DFT results

Compound & Space group & Case & Functional & Remark & Result & expt. \\
\hline
Mg$_{2}$LiAlTe$_{4}$ & I$\bar{4}$2m & - & LDA & - & calculated smallest direct gap 2.304 eV & - \\
cotunnite-type CdF$_{2}$ & - & +3% (010) biaxial strain & HSE & - & calculated smallest direct gap 4.904 eV; energy relative to the unstrained cell 8.543 meV/atom; mean in-plane stress, positive in tension 3.731 GPa & unstrained CdF2 (Fm-3m): smallest direct gap 8.7 eV \\
GeIBr$_{2}$ & C2/m & under 1 GPa pressure & HSE06+D3 & - & calculated smallest direct gap 3.342 eV; hole mass (harmonic mean over directions) 1.916 m_e & - \\
Ag2GeS3 & Cmc21 & +0.8% biaxial strain in the (100) plane & r²SCAN & - & calculated smallest direct gap 1.075 eV & unstrained Ag2GeS3 (Cmc21): smallest direct gap 2.13 eV (powder, UV-vis diffuse reflectance) \\
wolframite InTaO4 & P2/c & -1% biaxial strain in the (010) plane & DD-RSH-CAM & - & calculated smallest direct gap 6.547 eV; median energy of the optical transitions 11.19 eV & - \\
CsInCdCl$_{6}$ & P312 & - & DD-PBE0 & - & calculated smallest direct gap 6.789 eV & - \\
Mg$_{2}$MnN$_{3}$ & P$\bar{1}$ & - & r²SCAN & - & calculated smallest direct gap 0.768 eV & - \\
MgSc$_{2}$S$_{4}$ & Fd$\bar{3}$m & -1.5% uniaxial deformation along [001] & GGA-PBEsol & - & calculated smallest direct gap 1.428 eV & unstrained MgSc2S4 (Fd-3m): band gap 3.0 eV (powder, 300 K, optical) \\
BaCu$_{2}$O$_{2}$ & I4$_{1}$/amd & +1% uniaxial deformation along [001] & HSE & - & calculated smallest direct gap 2.789 eV; energy relative to the unstrained cell 0.463 meV/atom; uniaxial stress, positive in tension 0.807 GPa & - \\
CH$_{6}$BF$_{4}$N$_{3}$ & R3m & under 3 GPa pressure & mTASK & - & calculated smallest direct gap 7.775 eV & CH6BF4N3 (R3m) at ambient pressure: optical gap 6.42 eV (UV transmission cut-off edge) \\
Rb2GeH5F & I4mm & on the lattice of Rb2SiH5F & HSE & - & calculated smallest direct gap 3.342 eV; shear modulus (Hill average) 8.94 GPa; Young's modulus (Hill average) 23.17 GPa; elastic constant C11 34.44 GPa; elastic constant C12 13.40 GPa; elastic constant C13 12.64 GPa & - \\
orthorhombic tridymite (SiO$_{2}$) & C222$_{1}$ & under +3.6% shear between [001] and [100] & PBEsol+D3 & - & calculated smallest direct gap 5.759 eV & unstrained SiO2 (P42/mnm): optical gap 8.75 eV (single crystal, 290 K, optical absorption threshold) \\
RbAgC2 & P42/mmc & on the lattice of CsAgC2 & HSE12s & - & calculated smallest direct gap 3.925 eV; median energy of the optical transitions 7.520 eV & - \\
Sr$_{2}$Ta$_{2}$O$_{7}$ & C2/m & cell parameters taken from Sr$_{2}$Bi$_{2}$O$_{7}$ & HSE & - & calculated smallest direct gap 5.766 eV & unstrained Sr2Ta2O7 (Cmcm): band gap 4.6 eV \\
Hf$_{2}$ZrTiO$_{8}$ & P$\bar{4}$2m & -0.5% (001) biaxial strain & r2SCANh & - & calculated smallest direct gap 4.844 eV & - \\
RbGaBiH & P3m1 & - & r²SCAN & doubtful: the gap is so narrow that the bands may be crossed or inverted & calculated smallest direct gap 0.070 eV & - \\
GeO$_{2}$ & Pa$\bar{3}$ & - & AM05 & - & calculated smallest direct gap 1.238 eV & GeO2 (rutile, P42/mnm): band gap 4.68 eV (10 K, optical absorption) \\
Ag$_4$Al$_2$GaInS$_8$ & Amm2 & - & M06-HF & - & calculated smallest direct gap 7.357 eV; median energy of the optical transitions 12.84 eV & - \\
CsCoC$_{4}$O$_{4}$ & I$\bar{4}$ & -0.5% (001) biaxial strain & r²SCAN & - & calculated smallest direct gap 4.221 eV & - \\
C$_{5}$FeO$_{5}$ & C2/c & under 3 GPa pressure & M06-SX & - & calculated smallest direct gap 5.159 eV & - \\
MgCd$_{6}$ZnS$_{8}$ & P$\bar{4}$2m & under 1 GPa pressure & evGW0@r2SCAN & - & calculated smallest direct gap 2.708 eV & - \\
Na$_{2}$LaYS$_{4}$ & P2/m & cell parameters taken from Na$_{2}$LaYSe$_{4}$ & SCAN & - & calculated smallest direct gap 3.072 eV & - \\
K$_{3}$SbO$_{4}$ & P$\bar{4}$3n & -4.5% (001) biaxial strain & TPSSh & - & calculated smallest direct gap 4.185 eV & - \\
CaSn$_{4}$Se$_{5}$ & R$\bar{3}$m & - & HSE & - & calculated smallest direct gap 0.220 eV & - \\